Simulation summary

With HSE06+D3(BJ), we obtain for V2SSe2Te in P3m1, No. 156 a calculated E_g of 0.00 eV. Calculations on BaAu4ZnIn in I-4m2 with DFT-HSE06 yield a calculated E_g of 0.00 eV. With r²SCAN0+SOC, we obtain for TlBa2SbO6 in I4/m, No. 87 a calculated E_g of 2.50 eV. Calculations on titanium ditelluride in R-3m, No. 166 with SG4 yield a calculated E_g of 0.00 eV. Experiment gives TiTe2 (P-3m1) a band gap of 0 eV (metallic, no gap). With sX-LDA, we obtain for GaAlIn2Se4 in P1, No. 1 (-1.6% biaxial strain in the (001) plane) a calculated E_g of 0.28 eV. With TM, we obtain for CuHg2AlSe2S2 in Fmm2 a calculated E_g of 0.23 eV. Calculations on BSF in P2_1/m, No. 11 with evGW@r²SCAN yield a calculated E_g of 6.08 eV. Calculations on VN2S6 in R3, No. 146 (+2.25% biaxial strain in the (0001) plane) with SOGGA11 yield a calculated E_g of 0.00 eV. Calculations on InSc2Mg in P4/mmm, No. 123 with DFT (LDA) yield a calculated E_g of 0.00 eV. Calculations on CdBeSeTe in Pmm2, No. 25 with DFT-PBEsol yield a calculated E_g of 0.99 eV. Calculations on InRhMn2 in F-43m, No. 216 (on the lattice of Mn2CoIn) with mBEEF yield a calculated E_g of 0.00 eV. Calculations on alpha-oxygen with HSE06+D3(BJ) yield a calculated E_g of 4.65 eV.